DFT results

DFT (PBEsol) gives Rb₂HgGeSe₄ (space group I4̄2m, tetragonal) an enthalpy of formation of -0.69 eV atom⁻¹.
SevenNet-l3i5 (machine-learned potential) predicts that MgZr₄Cu (space group P4/mmm, tetragonal) has an enthalpy of formation of -0.04 eV atom⁻¹.
HSE06 hybrid DFT predicts that MgAgGaTe₃ (space group Cm, monoclinic) (remark: doubtful: it includes the strain energy of another functional's geometry) has an enthalpy of formation of -0.59 eV atom⁻¹.
HSE06 hybrid DFT predicts that Na₄LiInO₄ (space group C2, monoclinic) has an enthalpy of formation of -1.36 eV atom⁻¹.
SevenNet-0 (machine-learned potential) gives TiMo2 (space group Cmcm) an enthalpy of formation of -0.27 eV atom⁻¹.
r2SCAN meta-GGA predicts that SrSi2 (space group R-3m) has an enthalpy of formation of -0.41 eV atom⁻¹. In experiments on SrSi2 (I41/amd), the formation enthalpy is -120.9 kJ/mol (298 K, Knudsen effusion mass spectrometry and weight loss).
DFT (PBEsol) gives RbLi₂O₃ (space group Imm2, orthorhombic) an enthalpy of formation of -1.23 eV atom⁻¹.
r2SCAN meta-GGA gives TiNbCr₄ (space group F4̄3m, cubic) an enthalpy of formation of 0.09 eV atom⁻¹.